{"formula": "B2 RhAl", "sg": "Pm-3m", "xc": "revPBE", "cell length a [Å]": 3.015, "lab value": "a = 2.98 Å (CsCl type)"}
{"formula": "Ba(IO3)2·H2O", "sg": "C2/c", "xc": "r²SCAN", "cell length a [Å]": 13.214, "cell length b [Å]": 8.021, "c-axis length [Å]": 9.024, "interaxial angle β [°]": 131.36, "lab value": "b = 7.981 Å (single crystal, 295 K, single-crystal X-ray diffraction, on the paper's own axes)"}
{"formula": "Ti2Na2As2O", "sg": "I4/mmm", "xc": "r²SCAN", "cell length a [Å]": 4.063, "c-axis length [Å]": 15.180, "lab value": "a = 4.079, c = 15.316 Å (anti-K2NiF4 type, 280 K, powder neutron diffraction)"}
{"formula": "rhombohedral TiF3", "sg": "R-3c", "xc": "optB88-vdW", "cell length a [Å]": 5.383, "c-axis length [Å]": 13.662, "lab value": "a = 5.44, c = 13.61 Å (VF3 type)"}